Simulation summary

Calculations on Ni2Si2Ta (I4/mmm, no. 139) with DFT-PBEsol yield an electrical resistivity at 300 K of 26.2 uOhm cm.

With PET-OMAD-S (machine-learned potential), we obtain for PtSiSrZn2 (I4mm, no. 107) an elastic stiffness coefficient c44 of 35.73 GPa, a Voigt-Reuss-Hill Poisson ratio ν_VRH of 0.321, an isotropic aggregate VP of 4.060 km/s, a S-wave velocity of the polycrystalline material of 2.085 km/s and a Debye characteristic temperature from elastic data of 261.1 K.

Calculations on Al4CaNi2Sc (Amm2, no. 38) (in the YScNi2Al4 lattice) with MS2 yield a D(E) averaged from about 0.2 eV below to about 0.2 eV above EF of 0.494 states/eV per atom.

With DFT-r2SCAN, we obtain for Ag2BaF8Ti (P2/m, no. 10) a volume of 15.7 Å³/atom.

With PET-OMAD-S (machine-learned potential), we obtain for Ga3LaRh (Fmm2, no. 42) a volume of 19.2 Å³/atom.

With DFT (LDA), we obtain for AgLaZn2 (Fm-3m, no. 225) a volume of 19.2 Å³/atom.

In experiments on NbIr (P4/mmm), the volume is 15.67 Å³/atom (diffraction). Calculations on NbIr (P4/mmm) with N12 yield a volume of 15.6 Å³/atom.

Calculations on orthorhombic SiS2 (Ibam) (-1.5% uniaxial strain along [100]) with TASK yield a calculated energy gap of 4.22 eV.

Calculations on Al2BiInP2 (Cm, no. 8) with DFT-PBEsol yield an effective mass of electrons of 0.07 mₑ.

Calculations on AlIn2MgSr2 (Cm, no. 8) (+2.25% uniaxial deformation along [010], cell otherwise fixed) with DFT-r2SCAN yield a lowest optical-branch frequency at the BZ center (negative for an imaginary mode) of 64.11 cm^-1.

With r2SCAN+D3(BJ), we obtain for MoPtS2Se2 (P-6m2) (remark: without LO-TO splitting) a highest-frequency Γ mode without LO–TO splitting of 341 cm^-1.

Calculations on MoRuW (P4/nmm, no. 129) (in the NbMoRu lattice) with r2SCAN+SOC yield a D(E) averaged from about 0.2 eV below to about 0.2 eV above EF of 0.676 states/eV per atom.

Experiment gives OPb (litharge, P4/nmm) a density of 9.2 g/cm³. With r2SCAN+rVV10, we obtain for OPb (Pmn2_1, no. 31) a crystallographic density Dx of 9.901 g/cm^3, a mean nearest-neighbor separation of 2.225 Å, a unit-cell parameter a of 3.494 Å, a unit-cell edge length b of 6.044 Å and a c-axis lattice parameter of 3.545 Å.

Calculations on Cd2Se3Te3Zn4 (P3m1, no. 156) with DFT-r2SCAN yield a lowest optical-branch frequency at the BZ center (negative for an imaginary mode) of 22.92 cm^-1, an average κL at room temperature of 3.969 W m-1 K-1, a κ_lat ⊥ c at room temperature of 4.461 W m-1 K-1 and a mean κ_lat of the monoisotopic crystal at room temperature of 4.048 W m-1 K-1.

With DFT-HSE06, we obtain for Bi3SbSc6Te2 (C2, no. 5) a D(E) averaged from about 0.4 eV below to about 0.4 eV above EF of 0.370 states/eV per atom and a ΔH_mix relative to Sc3Sb2Te (Immm) and Sc3Bi2Te (Immm) of -0.057 meV/atom.

With DFT-PBEsol, we obtain for Fe3Ga2Al (P4/mmm) a ΔEf of -0.21 eV/atom.

Calculations on AgLaScY (P4mm, no. 99) with DFT-PBEsol (remark: without LO-TO splitting) yield a highest-frequency Γ mode without LO–TO splitting of 168 cm^-1.

Measurements on unstrained CoPt3 (Cu3Au type, Pm-3m) find an ordered moment of 1.64 μB (for Co, atomically ordered). Calculations on CoPt3 (C2/m, no. 12) (+1.2% biaxial strain parallel to (001)) with DFT (LDA) yield a D(E) averaged from about 0.2 eV below to about 0.2 eV above EF of 1.302 states/eV per atom, an average band velocity magnitude at EF of 3.114 10⁵ m/s, a spin polarization near EF of -29.08 % and a largest local spin magnetic moment μ_spin of 1.956 μ_B.

Calculations on AgGeY2 (Amm2, no. 38) with DFT-PBEsol yield a volume of 23.3 Å³/atom.

With B1WC, we obtain for AgCaO4Sb (I-4, no. 82) (in the CaAgAsO4 lattice) a calculated lowest direct band-gap energy E_dir of 2.419 eV.

Calculations on Ba2MgSr (P4/mmm, no. 123) with DFT-r2SCAN yield a ΔEf of -0.03 eV/atom.

With r2SCAN+SOC, we obtain for Ca2AuSi (Fm-3m) a ΔEf of -0.58 eV/atom.

With DFT-r2SCAN, we obtain for C4CsN3 (P-1, no. 2) a static dielectric constant ε0 of 3.5.

Calculations on HSb (Ama2, no. 40) with vdW-DF2 (remark: doubtful: it relaxed to a cell whose proportions differ from the given one's by over 8%) yield a calculated energy gap of 0.03 eV.

With DFT-r2SCAN, we obtain for NaRbS (P4/nmm, no. 129) a maximum phonon frequency at Γ (simulation cell) of 231.9 cm^-1.

Calculations on H3ISi (Pmn2_1, no. 31) (P = 4.5 GPa) with GLLB-SC yield a calculated energy gap of 4.05 eV.

With DFT-HSE06, we obtain for AsIn5N2P2 (R3m, no. 160) a ΔEf of 0.04 eV/atom.

Calculations on Sc2Sn (P6_3/mmc, no. 194) (in the Ti2Sn lattice) with DFT-r2SCAN yield a ρλ along the c-axis of 5.459 10⁻¹⁶ Ω m².

With BEEF-vdW, we obtain for CsNi2O4Rb3 (Amm2, no. 38) a largest local spin magnetic moment μ_spin of 1.204 μ_B and a ΔH_mix relative to Cs2NiO2 (I4/mmm) and Rb2NiO2 (I4/mmm) of 6.388 meV/atom.

With DFT-r2SCAN, we obtain for In2N3Sc (P-3m1, no. 164) ((0001) biaxial strain, ε∥ = -1.5%, ε⊥ = 0) a calculated energy gap of 1.76 eV.

Calculations on AlTe (Fm-3m, no. 225) (-1.5% uniaxial deformation along [001]) with DFT-r2SCAN yield a lowest optical-branch frequency at the BZ center (negative for an imaginary mode) of 109.4 cm^-1.

Calculations on Pd7Tl (I4/mmm, no. 139) with MS-B86bl yield a ΔEf of -0.09 eV/atom.